DFT results

Within AM05, KLaTi2O6 [P4/mmm] (remark: doubtful) is found to have a hole eff. mass (directional harmonic avg.) of 1.417 m_e.
TlO₄Cl [F4̄3m, cubic] was studied in HSE06@PBE, where its calculated minimum direct band gap equals 6.234 eV.
Within LDA+U, GeHfO₄ [Cmmm, orthorhombic] is found to have a cell volume per atom of 11 Å^3/atom. In the lab, GeHfO4 (I41/a) shows a volume of 10.34 Å³/atom (diffraction).
InGaAsBi [Pmm2, orthorhombic] was studied in PET-OMat-S (machine-learned potential), where its bulk modulus equals 40 GPa.